DFT results

According to PBEsol, orthorhombic perovskite potassium niobate (+1.6% biaxial strain in the (010) plane) (remark: without LO-TO splitting) has a top optical phonon of 583 cm-1. In experiments on unstrained KNbO3 (orthorhombic perovskite, Amm2), the highest zone-centre phonon is 602 cm⁻¹ (ceramic, 300 K, Raman scattering).
At the LDA level, barium oxide in F-43m (remark: without LO-TO splitting) shows a top optical phonon of 287 cm-1. Experimentally, BaO (Fm-3m) has a highest zone-centre phonon of 146 cm⁻¹ (infrared TO mode).
At the PBEsol level, InGa3As2Sb2 in R3m (remark: without LO-TO splitting) shows a top optical phonon of 249 cm-1.
According to HSE06, Ba4Ge3O10 in I4/mmm (+1.5% uniaxial strain along [110], other dimensions held) (remark: without LO-TO splitting) has a top optical phonon of 624 cm-1.
According to PBEsol, Mn3ZnC in Pm-3m (+2.4% biaxial strain in the (110) plane) (remark: without LO-TO splitting) has a top optical phonon of 746 cm-1.
At the B3LYP+SOC level, Mg2As2S4BrCl in Cm (remark: without LO-TO splitting) shows a top optical phonon of 397 cm-1.
According to r2SCAN, In3PSb2 in P3m1 (remark: without LO-TO splitting) has a top optical phonon of 297 cm-1.
At the PET-OMAD-S (machine-learned potential) level, Nb8Ni3Ru in C2/m (remark: without LO-TO splitting) shows a top optical phonon of 246 cm-1.
At the HISS level, TaAlCu4 in F-43m (remark: without LO-TO splitting) shows a top optical phonon of 364 cm-1.
At the PBEsol level, LaAg2Al2 in I4/mmm (+0.75% biaxial strain in the (110) plane) (remark: without LO-TO splitting) shows a top optical phonon of 336 cm-1.
At the rVV10 level, Hf2ZrSe2Te4 in P3m1 (+1.6% uniaxial strain along [11-20]) (remark: without LO-TO splitting) shows a top optical phonon of 219 cm-1.
According to r2SCAN, YAgSi in P-6m2 (remark: without LO-TO splitting) has a top optical phonon of 306 cm-1.
According to SevenNet-0 (machine-learned potential), Li2Hg2PSb in R3m (remark: doubtful: it relaxed to a cell whose proportions differ from the given one's by over 8%; without LO-TO splitting) has a top optical phonon of 283 cm-1.
At the rVV10 level, IrOI2 in Immm (remark: without LO-TO splitting) shows a top optical phonon of 758 cm-1.
According to PET-OMat-S (machine-learned potential), Sc2CoIn in P4/mmm (-1.5% biaxial strain in the (100) plane, other dimensions held) (remark: without LO-TO splitting) has a top optical phonon of 270 cm-1.
According to r2SCAN, CoPdGe4 in R-3m (remark: without LO-TO splitting) has a top optical phonon of 247 cm-1.
According to CHGNet 0.3.0 (machine-learned potential), dicalcium cuprate in Immm (remark: without LO-TO splitting) has a top optical phonon of 600 cm-1. In experiments on it, the highest zone-centre phonon is 670 cm⁻¹ (powder, FTIR transmission).
At the PBEsol level, Gd2MnFe2 in Immm (at 5 GPa) (remark: without LO-TO splitting) shows a top optical phonon of 245 cm-1.
According to PBEsol, LaScPt2 in Amm2 (remark: without LO-TO splitting) has a top optical phonon of 180 cm-1.
At the PET-OMat-S (machine-learned potential) level, CdInAlSe4 in I-4 (remark: without LO-TO splitting) shows a top optical phonon of 351 cm-1.
According to GFN1-xTB (tight binding), GaAl3As3Sb in Pmm2 (remark: without LO-TO splitting) has a top optical phonon of 374 cm-1.
According to rVV10, HfSn3SSe7 in P3m1 (remark: without LO-TO splitting) has a top optical phonon of 287 cm-1.
According to PBEsol, AgZnNO4 in I-4 (remark: without LO-TO splitting) has a top optical phonon of 867 cm-1.
At the HSE06+D3(BJ) level, Bi2OTe2 in C2/m (remark: without LO-TO splitting) shows a top optical phonon of 526 cm-1.
At the PBEsol level, ZrIrCoAl in F-43m (-1.2% biaxial strain in the (001) plane) (remark: without LO-TO splitting) shows a top optical phonon of 299 cm-1.
According to r2SCAN, BaIn2S2Se2 in Cccm (remark: without LO-TO splitting) has a top optical phonon of 337 cm-1.
According to SevenNet-0 (machine-learned potential), YTaN2O in Ima2 (remark: without LO-TO splitting) has a top optical phonon of 761 cm-1.
According to r2SCAN, Hg4Se3Te in R3m (+2.4% biaxial strain in the (11-20) plane, other dimensions held) (remark: without LO-TO splitting) has a top optical phonon of 158 cm-1.
According to PBEsol, SrLaAg2Si2 in P-3m1 (remark: without LO-TO splitting) has a top optical phonon of 277 cm-1.
At the r2SCAN level, La2Cl3I3 in P-6 (remark: without LO-TO splitting) shows a top optical phonon of 225 cm-1.
At the LDA level, RbCN in Pmmn (on the lattice of KCN) (remark: without LO-TO splitting) shows a top optical phonon of 2144 cm-1.
At the PBEsol level, CsNaS in P63/mmc (remark: without LO-TO splitting) shows a top optical phonon of 232 cm-1.